First-principles data

MS-B86bl predicts that Sb2O3 [P63mc] has a volume of 14.0 Å³ per atom. Experiment gives Sb2O3 (Fd-3m) a volume of 17.17 Å³/atom (diffraction).
SG4 gives MgGeS$_{3}$ [Pnma] a volume of 17.8 Å³ per atom.
rev-vdW-DF2 predicts that AgF2 [Immm] (+4.5% biaxial strain in the (010) plane) has a volume of 14.6 Å³ per atom. In the lab, unstrained AgF2 (Pbca) shows a volume of 13.80 Å³/atom (diffraction).
HSE06 predicts that CsSbTe$_{2}$ [R3m] has a volume of 39.4 Å³ per atom.
SevenNet-0 (machine-learned potential) gives Mg2TaN3 [C2/m] a volume of 10.7 Å³ per atom.
r2SCAN predicts that Ga$_{3}$Al$_{3}$N$_{4}$P$_{2}$ [P3m1] (-1.5% axial strain in the [11$\bar{2}$0] direction) has a volume of 13.4 Å³ per atom.
r2SCAN gives Ca$_{3}$In$_{3}$Si$_{2}$TaO$_{14}$ [P321] a volume of 13.6 Å³ per atom.
MACE-MPA-0 (machine-learned potential) predicts that TiTaNbMo$_{6}$ [P312] (biaxial ε$_{∥}$ = -1.5%, (0001) plane) has a volume of 16.1 Å³ per atom.
PET-OMat-S (machine-learned potential) gives PbSi$_{5}$ [Fmm2] (at 2 gigapascals) a volume of 23.9 Å³ per atom.
r2SCAN gives rutile VO2 [P42/mnm] (+2.4% uniaxial strain along [110]) a volume of 9.9 Å³ per atom. Experiment gives unstrained VO2 (P42/mnm) a volume of 9.77 Å³/atom (diffraction).
MS-PBEl predicts that Cu2CdSiSe2Te2 [C2] has a volume of 25.2 Å³ per atom.
PBEsol gives Hf4Cr2IrRh [P4/mmm] a volume of 16.3 Å³ per atom.
r2SCAN gives Li$_{4}$HF$_{3}$ [Pm$\bar{3}$m] (-0.75% axial strain in the [111] direction) a volume of 7.8 Å³ per atom.
AM05 predicts that Ta3Pd [Pm-3n] has a volume of 16.9 Å³ per atom.
r2SCAN+D3(BJ) predicts that C18H12CuS12 [P-1] (-0.75% biaxial strain in the (010) plane) has a volume of 12.3 Å³ per atom. Experiment gives unstrained C18H12CuS12 (P-1) a volume of 12.90 Å³/atom (293 K, diffraction).
PBEsol gives BaCuF$_{6}$ [R$\bar{3}$m] a volume of 13.7 Å³ per atom.
r2SCAN+SOC gives Ba3Mg3In2Ga [P-62m] a volume of 32.7 Å³ per atom.
r2SCAN predicts that MnGaGe [P4/nmm] (non-spin-polarized) has a volume of 14.5 Å³ per atom.
HSE06 gives β-FeSi$_{2}$ (biaxial ε$_{∥}$ = -1%, (010) plane) a volume of 11.9 Å³ per atom. Experiment gives unstrained FeSi2 (Cmce) a volume of 12.54 Å³/atom (diffraction).
EAM (force field) gives Fe$_{2}$CoNi [P$\bar{6}$m2] a volume of 11.3 Å³ per atom.
HSE12 predicts that Rb2LiScH6 [Fm-3m] has a volume of 15.2 Å³ per atom.
BEEF-vdW predicts that Ga$_{4}$B$_{2}$As$_{5}$Sb [P3m1] has a volume of 21.7 Å³ per atom.
HSE06+D3 predicts that C$_{4}$H$_{2}$N$_{4}$S$_{4}$ [C2/c] has a volume of 15.1 Å³ per atom. Experimentally, C4H2N4S4 (C2/c) has a volume of 15.05 Å³/atom (291 K, diffraction).
r2SCAN+rVV10 gives Y$_{2}$TaMoCSi$_{2}$ [Cm] a volume of 18.0 Å³ per atom.